| Crystal | Space group | Case | Method | Remark | Result | experiment |
|---|---|---|---|---|---|---|
| Ru2Rh | Cmcm | uniaxial [100] strain of -0.8% | r2SCAN meta-GGA | - | V/N 14 Å^3/atom | - |
| SrCaCr2O4 | I4/mmm | - | PBE+U | not the ground state | near-Fermi-level density of states (DOS, window half-width ≈ 0.2 eV) 0.054 states/eV per atom; DOS spin polarization near E_F 50.59 %; maximum site-projected spin moment 3.607 μB | - |
| Cs2KYCl6 | Fm-3m | - | HSE06@PBE | - | theoretical minimum direct band gap 6.592 eV | - |
| Ga3AlPAs3 | Cm | biaxially strained by +2.4% in the (010) plane | GW (G0W0@PBE) | - | theoretical minimum direct band gap 1.383 eV | - |
| ordered MnS0.5Se0.5 | P-6m2 | uniaxial [1-100] strain of -2% | DFT (PBEsol) | - | lattice constant a 3.461 Å; c-axis length 5.954 Å; mass density 5.880 g/cm3; average nearest-neighbour interatomic distance 2.458 Å; minimum distance from Se to its nearest neighbors 2.553 Å; maximum first-shell Se–neighbour separation r_max 2.568 Å | - |
| TiSiN2O | P21 | - | MACE-MPA-0 (machine-learned potential) | - | formation energy per atom -1.7 eV/atom | - |
| Sn3Sb | Pmmm | - | DFT-LDA | - | near-Fermi-level density of states (DOS, window half-width ≈ 0.2 eV) 0.530 states/eV per atom | - |
| Ga2AlP3 | C222 | biaxially strained by +3% in the (010) plane | DFT (PBE) | - | harmonic average of the effective mass of holes over crystal directions 0.232 m₀; strain energy 14.10 meV/atom; ⟨σ_∥⟩ (tension positive) 3.568 GPa | - |
| ordered GeS0.5Se0.5 | - | sheet, strained +2% along both in-plane axes | PBE+SOC | - | electron affinity 3.4 eV | - |
| Hf8Al2C3N3 | P-3m1 | - | MACE-MPA-0 (machine-learned potential) | - | bulk modulus B_0 189 GPa | - |
| cinnabar-type HgSe | P3221 | - | GW (G0W0@PBE) | - | theoretical energy band gap 1.1 eV | HgSe (F-43m): band gap = 0.0 eV (zero-gap material) |
| Ag6GaSb | Pmm2 | - | PET-OMAD-S (machine-learned potential) | - | Hill-averaged shear modulus G_H 22.69 GPa; modulus of elasticity (Hill average) 62.93 GPa | - |
| GeTiO4 | P-3m1 | P-3m1 order with 25% unlike pairs | SevenNet-0 (machine-learned potential) | - | V/N 23 Å^3/atom | - |
| YAgOTe | P3m1 | - | r2SCAN+D3(BJ)-ATM | - | V/N 23 Å^3/atom | - |
| TiVO4 | P21/m | - | DFT (PBE) | - | minimum distance from V to its nearest neighbors 1.706 Å; maximum first-shell V–neighbour separation r_max 1.936 Å | - |
| PdSe | P42/mmc | - | PET-OMat-S (machine-learned potential) | - | bulk modulus B_0 74 GPa | - |
| ZrSn3O8 | P2 | - | HSEsol | - | theoretical minimum direct band gap 3.761 eV | - |
| Pb3SnNb2O9 | P4/mmm | - | vdW-DF-cx | - | near-Fermi-level density of states (DOS, window half-width ≈ 0.4 eV) 0.293 states/eV per atom | - |
| rock-salt HfN | Fm-3m | - | DFT (PBEsol) | - | near-Fermi-level density of states (DOS, window half-width ≈ 0.2 eV) 0.297 states/eV per atom; Fermi-surface average of v_F 11.08 10⁵ m/s; Hill-averaged shear modulus G_H 172.6 GPa; modulus of elasticity (Hill average) 433.0 GPa; second-order elastic constant C11 656.1 GPa; second-order elastic constant C12 112.3 GPa | shear modulus = 141 GPa (isotropic average), Young's modulus = 420 GPa (ceramic, 298 K, 5% porosity), C11 = 679 GPa (rock salt), C12 = 119 GPa (295 K, neutron scattering) |
| VMn2Tl | Fm-3m | - | MACE-MPA-0 (machine-learned potential) | - | formation energy per atom 0.3 eV/atom | - |
| Mn3NiN | Pm-3m | +1.5% [001] uniaxial strain, lateral dimensions fixed | SevenNet-l3i5 (machine-learned potential) | - | strain energy 1.431 meV/atom; σ_uniaxial (tensile > 0) 2.568 GPa | - |
| InGa3AlAs5 | C2 | C2-ordered, unlike-pair fraction 40% | DFT (PBEsol) | - | mass density 5.069 g/cm3; average nearest-neighbour interatomic distance 2.473 Å; lattice constant a 5.752 Å; unit cell dimension b 28.70 Å; c-axis length 5.760 Å; interaxial angle β in the conventional cell 90.02 deg | - |
| Sn3N4 | P31c | - | HSE06 hybrid DFT | - | theoretical energy band gap 1.5 eV | Sn3N4 (γ, spinel, Fd-3m): band gap = 1.6 eV (direct, approximate) |
| In3Ga2P4As | R3m | uniaxial [0001] strain of -0.75% | DFT (PBE) | - | mean ε_trans 0.161 % | - |